{"formula": "Ca3MgSe4", "sg": "Pm-3m", "xc": "DFT-LDA", "formation enthalpy [eV atom⁻¹]": -1.9}
{"formula": "La2CuGeAl6", "sg": "P4mm", "xc": "HISS", "volume per atom [A^3/atom]": 20}
{"formula": "SrAuZnGa", "sg": "R3m", "xc": "MACE-MPA-0 (machine-learned potential)", "elastic stiffness constant C44 [GPa]": 15.67, "Poisson's ratio (Voigt–Reuss–Hill average)": 0.310, "longitudinal wave velocity of the polycrystalline aggregate [km s⁻¹]": 3.194, "speed of sound (shear waves, polycrystal) [km s⁻¹]": 1.676, "Debye temperature ΘD from the average sound velocity [K]": 192.5}
{"formula": "Pb3O4", "sg": "Pbam", "xc": "r2SCAN meta-GGA", "volume per atom [A^3/atom]": 17, "experiment": "Pb3O4 (P42/mbc): volume = 18.20 Å³/atom (293 K, diffraction)"}
{"formula": "Cd2Pb3S3Se2", "sg": "Imm2", "xc": "GW (G0W0@r2SCAN)", "theoretical Eg [eV]": 1.5}
{"formula": "HP-Bi2O3", "sg": "P31c", "case": "-0.8% biaxial strain parallel to (0001)", "xc": "r2SCAN meta-GGA", "static k value": 41, "experiment": "unstrained Bi2O3 (P21/c): static permittivity = 18.2 (298 K, at 2 MHz)"}
{"formula": "Ta2AsP", "sg": "Cm", "xc": "r2SCAN meta-GGA", "ρ [g/cm³]": 11.74, "mean nearest-neighbor separation [Å]": 2.545, "unit-cell edge length a [Å]": 12.04, "unit cell dimension b [Å]": 3.376, "unit cell dimension c [Å]": 6.777, "lattice angle β of the conventional cell [deg]": 106.2}
{"formula": "Ni3Zn2Al", "sg": "Cmmm", "xc": "DFT-LDA", "remark": "doubtful: it includes the strain energy of another functional's geometry", "formation enthalpy [eV atom⁻¹]": -0.4}
{"formula": "CsNa2InCl6", "sg": "R3", "xc": "DFT (PBEsol)", "polycrystalline shear modulus in the Voigt-Reuss-Hill approximation [GPa]": 6.14, "aggregate Young's modulus Y (VRH) [GPa]": 16.26, "elastic stiffness constant C11 [GPa]": 24.19, "elastic stiffness constant C12 [GPa]": 12.00, "elastic stiffness constant C13 [GPa]": 9.95}
{"formula": "LaAlSeS", "sg": "Pm", "xc": "AM05", "theoretical Eg [eV]": 0.2}
{"formula": "V2CuC", "sg": "R3m", "xc": "r2SCAN meta-GGA", "density of electronic states g(E) within roughly 0.2 eV on either side of the Fermi level [states/eV per atom]": 0.895, "average Fermi velocity [10⁵ m/s]": 2.403, "direction-averaged Drude plasma frequency [eV]": 4.022, "ab-plane unscreened plasma frequency [eV]": 4.053, "free-carrier plasma energy in the c direction [eV]": 3.960, "direction-averaged ρλ [10⁻¹⁶ Ω m²]": 8.584}
{"formula": "NiCuAl", "sg": "Imma", "case": "at the lattice parameters of TiCuAl", "xc": "r2SCAN meta-GGA", "remark": "without LO-TO splitting", "highest-frequency Γ mode without LO–TO splitting [cm^-1]": 503}
{"formula": "Rb2PdH6", "sg": "Fm-3m", "xc": "PET-OMat-S+D3(BJ) (machine-learned potential)", "polycrystalline shear modulus in the Voigt-Reuss-Hill approximation [GPa]": 7.16, "aggregate Young's modulus Y (VRH) [GPa]": 18.72, "elastic stiffness constant C11 [GPa]": 25.41, "elastic stiffness constant C12 [GPa]": 11.59, "elastic stiffness constant C44 [GPa]": 7.33, "Poisson's ratio (Voigt–Reuss–Hill average)": 0.307}
{"formula": "RbCd4P2As", "sg": "R-3m", "xc": "DFT (PBEsol)", "minimum optical phonon frequency ω_min at the Γ point (imaginary modes negative) [cm^-1]": 35.34}
{"formula": "CuInSe2", "sg": "P3m1", "xc": "PET-OMat-S (machine-learned potential)", "minimum optical phonon frequency ω_min at the Γ point (imaginary modes negative) [cm^-1]": 37.04, "κl,avg (300 K) [W m-1 K-1]": 3.209, "κL perpendicular to c at room temperature [W m-1 K-1]": 3.954, "lattice thermal conductivity κL along c at room temperature [W m-1 K-1]": 1.719, "mean phonon thermal conductivity κph at room temperature, excluding phonon-isotope scattering [W m-1 K-1]": 3.227, "experiment": "CuInSe2 (I-42d): thermal conductivity = 0.086 W/(cm K) (273 K); CuInSe2 (chalcopyrite, I-42d): thermal conductivity = 0.086 W/(cm K), or 8.6 W/(m K), thermal conductivity = 3.7 W/(m K) (300 K)"}
{"formula": "BaGe2F6", "sg": "Immm", "xc": "HSE06 hybrid DFT", "theoretical lowest direct bandgap [eV]": 4.893}
{"formula": "InGa6P7", "sg": "I-4m2", "case": "at the lattice parameters of InGa6As7", "xc": "HISS", "theoretical lowest direct bandgap [eV]": 1.930}
{"formula": "MgCdZn3Te5", "sg": "R3m", "xc": "DFT (PBEsol)", "formation enthalpy [eV atom⁻¹]": -0.5}
{"formula": "La3YAs4", "sg": "Cmmm", "case": "at the lattice parameters of La3YSb4", "xc": "HSE06 hybrid DFT", "minimum optical phonon frequency ω_min at the Γ point (imaginary modes negative) [cm^-1]": 54.74}
{"formula": "Cu2AuIn2", "sg": "P3m1", "xc": "r2SCAN meta-GGA", "electrical resistivity at 300 K [μΩ-cm]": 8}
{"formula": "ZrTiVO", "sg": "Immm", "xc": "DFT-LDA", "formation enthalpy [eV atom⁻¹]": -1.5}
{"formula": "Cu3P", "sg": "Pm-3m", "xc": "HSE06 hybrid DFT", "theoretical lowest direct bandgap [eV]": 1.442}
{"formula": "NaCaP", "sg": "F-43m", "xc": "r2SCAN meta-GGA", "κl,avg (300 K) [W m-1 K-1]": 8.962, "mean phonon thermal conductivity κph at room temperature, excluding phonon-isotope scattering [W m-1 K-1]": 9.055}
{"formula": "HgBeZn2S4", "sg": "R3m", "xc": "DFT (PBEsol)", "remark": "doubtful", "static k value": 11}